Computed values

LDA gives tetragonal CoPt [No. 123] (at the lattice parameters of RuPt) a density of states within about 0.2 eV of the Fermi level of 1.194 states/eV per atom, a mean Fermi velocity of 3.702 10⁵ m/s, a spin polarisation near the Fermi level of -65.21 % and a largest spin moment on one atom of 1.864 μB. When CoPt (P4/mmm) is measured, the ordered moment is 1.7 μB (for Co, on a powder).
PBEsol predicts that NiIn2SnO6 [R3] has a net moment of 0.2 μB per atom.